Sc2Ru6B (space group Fm-3m) | PBEsol+DMFT | maximum dynamically screened moment of a d shell in the paramagnetic state: 0.179 μB | maximum equal-time d-shell moment: 1.527 μB | QP mass enhancement: 1.200
Li4CdN2 (space group C2/m), -2.4% biaxial strain in the (0001) plane | DFT-HSE06 | theoretical Eg: 1.31 eV
Mg2AuAlTe4 (space group I-42m) | vdW-DF3-opt2 | formation enthalpy: -0.55 eV per atom
EuAg2Ga2 (space group I4/mmm) | DFT-PBEsol | D_calc: 8.382 g cm⁻³ | mean NN distance: 2.692 Å | lattice parameter along the a axis: 4.327 Å | unit-cell parameter c: 10.73 Å | average nearest-neighbor distance at the 16-coordinate Eu site: 3.374 Å
Mo3VS8 (space group P6_3/mmc) | DFT-PBEsol (remark: doubtful: it includes the strain energy of another functional's geometry) | energy relative to the Pmm2 ordering: 2.483 meV atom⁻¹
BaIrIn2 (space group Cmcm), pressurized to 2 GPa | DFT (LDA) | mean atomic volume: 23.5 Å^3/atom; vs lab value: BaIrIn2 (Cmcm) at ambient pressure: volume = 25.71 Å³/atom (diffraction)
C18H14O2S2 (space group P-1) | r2SCAN+rVV10 | mean atomic volume: 10.1 Å^3/atom; vs lab value: volume = 10.94 Å³/atom (293 K, diffraction)
Sr2CaCoS6 (space group P2_1/c), in the Sr2CaIrS6 lattice | DFT-PBEsol | compression modulus: 47 GPa
C4H8N2O4 (space group C2/m), pressurized to 2 GPa | HSE06+D3 | theoretical lowest direct bandgap: 4.531 eV
Li2MgSiS4 (space group I-4), under biaxial strain of -2% in the (001) plane | DFT-HSE06 | electron effective mass m*: 0.47 m₀
ScHf5 (space group Cm), pressurized to 1 GPa | DFT-PBEsol | density of states within about 0.2 eV of the Fermi energy: 0.674 states/eV per atom
SrIn3 (space group Pm-3m) | DFT-r2SCAN | lowest optical phonon frequency at Γ (imaginary shown as negative): 52.34 cm^-1
H8NC3Cl (space group P2_1/c), [010] axis strained by +2.4%, remaining dimensions unchanged | DFT-PBEsol | theoretical Eg: 5.59 eV
IrPd5 (space group C2/m) | PET-OMat-S (machine-learned potential) | Voigt–Reuss–Hill shear modulus: 59.49 GPa | modulus of elasticity (Hill average): 160.1 GPa | Poisson's ratio (Voigt–Reuss–Hill average): 0.345 | longitudinal sound velocity vl (polycrystalline): 4.356 km s⁻¹ | transverse elastic wave velocity in the polycrystal: 2.116 km s⁻¹ | elastic Debye temperature θD: 286.5 K
CuRh2Te4 (space group Fd-3m) | MACE-MPA-0 (machine-learned potential) | lowest optical phonon frequency at Γ (imaginary shown as negative): 63.68 cm^-1
SrPdSb2O6 (space group R3) | DFT (LDA) (remark: doubtful: it includes the strain energy of another functional's geometry) | formation enthalpy: -1.50 eV per atom
TiPt2Se5Te (space group P3m1) | DFT-HSE06 | density of states within about 0.2 eV of the Fermi energy: 0.103 states/eV per atom
distorted-rutile NbO2 (space group I4_1/a) | optPBE-vdW | electron effective mass m*: 3.44 m₀; vs lab value: electron mass = 13 m_e
HgHfN2 (space group P3m1) | vdW-DF-C09 | lowest optical phonon frequency at Γ (imaginary shown as negative): -37.36 cm^-1
TiMoHfO9 (space group P4mm), in the TiMoIrO9 lattice | DFT-HSE06 (remark: doubtful: it relaxed to a cell whose proportions differ from the given one's by over 8%) | magnetic moment: 0.33 μB/atom
L10 TiRh, uniaxial [001] strain of +1.5% | DFT-PBEsol | mean atomic volume: 14.5 Å^3/atom; vs lab value: unstrained TiRh (P4/mmm): volume = 14.60 Å³/atom (diffraction)
wurtzite ZnS | PET-OMat-S+D3(BJ) (machine-learned potential) | mean atomic volume: 19.5 Å^3/atom; vs lab value: volume = 19.81 Å³/atom (diffraction)
bcc SF6 (space group Im-3m) | rev-vdW-DF2 | theoretical lowest direct bandgap: 5.868 eV
C38-type MnAlGe, under biaxial strain of -0.75% in the (001) plane | DFT-HSE06 | density of states within about 0.2 eV of the Fermi energy: 0.329 states/eV per atom | electron spin polarization in an energy window around EF: -26.36 % | highest spin magnetic moment among all atomic sites: 3.309 μB; vs lab value: unstrained MnAlGe (P4/nmm): ordered moment = 1.4 μB (powder, for Mn, neutron diffraction)
ZrMn2Zn3 (space group P4/mmm) | DFT-HSE06 (remark: not the ground state) | highest spin magnetic moment among all atomic sites: 4.010 μB
Mo2Ti2S3Te5 (space group P3m1) | vdW-DF2 | formation enthalpy: -0.57 eV per atom
Y3Ir (space group Cmcm) | DFT-r2SCAN (remark: doubtful: the average over energy may be far from the value at the Fermi level itself, and can even change the other way) | density of states within about 0.2 eV of the Fermi energy: 1.035 states/eV per atom
Sc5Co4Sb (space group P4/mmm) | PBEsol+DMFT | maximum dynamically screened moment of a d shell in the paramagnetic state: 0.225 μB | maximum equal-time d-shell moment: 1.425 μB | QP mass enhancement: 1.310
In2Ga3Al3As8 (space group P3m1), P3m1-type order, 0% pairs of dissimilar atoms | HSE12s | theoretical lowest direct bandgap: 1.138 eV
ScAl2CNO (space group R-3m) | MS2 (remark: doubtful: it includes the strain energy of another functional's geometry) | formation enthalpy: -1.75 eV per atom
SrSn2Se3 (space group Immm) | DFT-HSE06 | first-shell Se bond distance (max.): 3.110 Å
SrIn2O4 (space group R-3m) | rev-vdW-DF2 | mean atomic volume: 16.1 Å^3/atom; vs lab value: SrIn2O4 (Pnma): volume = 13.10 Å³/atom (diffraction)